Computed values

Crystal  Symmetry  Case  Method  Result  measured
SrSnP  -  (001) film, about 9 Å thick (on the ordered crystal's own axes), with Si for the outermost Sn  WC  work function 4.80 eV  -
LaRu$_2$Si$_2$  I4/mmm, no. 139  -  DFT-PBEsol  density of states within about 0.4 eV of the Fermi level 0.483 states/eV per atom  -
ThGeO$_4$  I4$_1$/amd, no. 141  -  MACE-MPA-0 (machine-learned potential)  bulk modulus 149 GPa  bulk modulus 184 GPa (zircon, 300 K, high-pressure powder x-ray diffraction)
LaAgZnAs$_2$  P3m1, no. 156  -  DFT-PBEsol  lattice constant a 4.290 Å; lattice constant c 6.901 Å; density 6.975 g/cm³; mean distance to the nearest neighbour 2.667 Å; shortest distance between two atoms 2.573 Å  -